Simulation summary

## ordered Co₂Hf₀.₅Ti₀.₅Ge₂ in Cmmm
PBE results
lowest optical phonon at the zone centre (negative if imaginary): 54.35 cm⁻¹

## Mn₃Co₂IrGe₆ in Cmmm
AM05 results
density of states within about 0.4 eV of the Fermi level: 0.658 states/eV per atom
spin polarisation near the Fermi level: 4.13 %
largest spin moment on one atom: 1.939 μB

## zinc blende ZnTe, +1% (111) biaxial strain
PET-OMat-S+D3(BJ) (machine-learned potential) results
volume: 28.6 Å³/atom
lab value: unstrained ZnTe (F-43m): volume 28.22 Å³/atom (diffraction)

## V2SbTe in P-6m2
LDA results
remark: not the ground state
density of states within about 0.2 eV of the Fermi level: 0.915 states/eV per atom
mean Fermi velocity: 2.039 10⁵ m/s
spin polarisation near the Fermi level: 34.84 %
largest spin moment on one atom: 1.277 μB

## ordered W₀.₅Mo₀.₅ in Cmme, under an applied pressure of 3 GPa
PET-OMat-S (machine-learned potential) results
lowest optical phonon at the zone centre (negative if imaginary): 101.8 cm⁻¹

## Sr₂RuSnO₆ in C2/m, +1% strain applied along the [100] axis
PBEsol results
volume: 12.7 Å³/atom

## NbO₂, 2D sheet
PBE results
density of states within about 0.2 eV of the Fermi level: 0.748 states/eV per atom

## LiNbO3-type ZnTiO3 in R3c, +1.5% uniaxial strain along [1-100], other dimensions held
PBE results
remark: doubtful
mean electron effective mass: 2.12 m_e

## β′-ZnAg
PBEsol results
density: 9.508 g/cm³
mean distance to the nearest neighbour: 2.699 Å
lattice constant a: 3.116 Å
mean distance from the Zn site to its 8 nearest neighbours: 2.699 Å
lab value: a = 3.156 Å (diffraction)

## ordered Ba₀.₅Sr₀.₅Sn₃ in Fm-3m
PET-MAD-S 1.6 (machine-learned potential) results
longitudinal speed of sound in a polycrystal: 3.188 km/s
transverse speed of sound in a polycrystal: 1.711 km/s
elastic Debye temperature: 183.6 K

## L12 HfRh₃, under an applied pressure of 4 GPa
r2SCAN results
volume: 14.7 Å³/atom
lab value: HfRh3 (Pm-3m) at ambient pressure: volume 14.96 Å³/atom (diffraction)

## Ba₂TiSnO₆ in Fm-3m
AM05 results
remark: doubtful
mean electron effective mass: 0.45 m_e

## HfWTi₂Si₄ in Pm
revTPSS results
density of states within about 0.2 eV of the Fermi level: 0.543 states/eV per atom

## VTaO₄ in I-4m2, -1% (110) biaxial strain
PBE results
net magnetic moment: 0.32 μB/atom

## VWO₅ in Amm2
PBE results
remark: doubtful: it includes the strain energy of another functional's geometry
formation energy: -2.20 eV/atom

## ordered In₀.₅Ga₀.₅S, 2D sheet, in the InGaSe₂ lattice
r2SCAN+rVV10 results
computed smallest direct gap: 1.796 eV